| crystal | theory | volume [Å³/atom] | experiment |
|---|---|---|---|
| thio-LISICON Li4GeS4 | rev-vdW-DF2 | 18.5 | volume 18.59 Å³/atom (diffraction) |